When unstrained BN (hexagonal, P63/mmc) is measured, the band gap is 5.95 eV (single crystal, direct).
Q: What does HSE03 give for boron nitride (P63/mmc, no. 194) (+1.2% biaxial strain in the (0001) plane)?
A: The calculated band gap is 4.55 eV.

Task: estimate the HSE06@PBE result for InAl3N4 (Cm, no. 8).
Answer: calculated band gap 3.49 eV

Experiment gives CoNi3 (alloy, Fm-3m) an ordered moment of 1.9 μB (for Co, neutron diffuse scattering).
Q: What does WC give for CoNi3 (I4/mmm)?
A: The electronic density of states near the Fermi level (within about 0.2 eV) is 1.284 states/eV per atom, the average band velocity magnitude at EF is 2.595 10⁵ m/s, the spin polarization near EF is -75.05 % and the maximum atom-resolved spin moment is 1.675 μ_B.

Measurements on BP (F-43m) find a bulk modulus of 173 GPa.
Q: What does MS2 give for wurtzite boron monophosphide?
A: The K0 is 176 GPa.

Q: What does r²SCAN give for Th5Sb3 (P63/mcm, no. 193) (at 4 GPa)?
A: The cell length a is 9.264 Å, the unit cell dimension c is 6.328 Å, the density is 10.77 g/cm3, the mean nearest-neighbor separation is 3.153 Å, the d_min(Th–first shell) is 3.149 Å and the longest Th–neighbour distance in the first coordination sphere is 3.381 Å.

Q: What does PBE give for Ir6Pt (R-3m, no. 166) (-0.5% uniaxial strain along [0001])?
A: The electronic density of states near the Fermi level (within about 0.2 eV) is 1.085 states/eV per atom, the strain energy is 0.601 meV per atom and the axial stress under uniaxial loading (tensile positive) is -2.650 GPa.

Task: estimate the MACE-MPA-0 (machine-learned potential) result for ZrPCl (P-4m2) (at 2 GPa).
Answer: V/N 22.2 Å^3/atom

Task: estimate the PET-OMAD-S (machine-learned potential) result for Cd2ZnSe3 (P3m1, no. 156).
Answer: Hill-averaged shear modulus GH 18.37 GPa, VRH-averaged elastic modulus E 49.49 GPa, elastic stiffness constant C11 80.97 GPa, elastic stiffness constant C12 39.80 GPa, elastic stiffness constant C13 37.16 GPa and elastic stiffness constant C33 95.32 GPa

Task: estimate the r²SCAN result for Li3NiIrO5 (P-1, no. 2).
Answer: maximum atom-resolved spin moment 1.550 μ_B

When unstrained GaAs (F-43m) is measured, the volume is 22.59 Å³/atom (diffraction).
Task: estimate the bond-order (force field) result for zinc-blende GaAs (F-43m) (+1% uniaxial strain along [110]).
Answer: V/N 22.8 Å^3/atom

Task: estimate the LDA result for wurtzite aluminium nitride (P63mc, no. 186) (+2.4% shear strain between [0001] and [11-20]).
Answer: CBM effective mass 0.32 m₀

As measured, NbN (Fm-3m) has a bulk modulus of 319 GPa (on a polycrystal).
Task: estimate the MACE-MPA-0 (machine-learned potential) result for NbN (Fm-3m).
Answer: K0 335 GPa

Q: What does GW (G0W0@PBE) give for Hf2ZrO6 (P-3m1, no. 164)?
A: The calculated direct gap Eg,dir is 5.190 eV.

Task: estimate the PBEsol result for GaPNSb (P3m1, no. 156).
Answer: density 5.684 g/cm3, mean nearest-neighbor separation 2.015 Å, cell length a 3.122 Å, unit cell dimension c 8.186 Å and average P-site bond length (first coordination sphere) 1.712 Å

Task: estimate the WC result for a sheet of NiBrI (remark: doubtful).
Answer: electron affinity χ 4.70 eV

Q: What does GFN1-xTB (tight binding) give for GeSi2 (I-4m2, no. 119) (-0.5% biaxial strain in the (001) plane)?
A: The V/N is 22.6 Å^3/atom.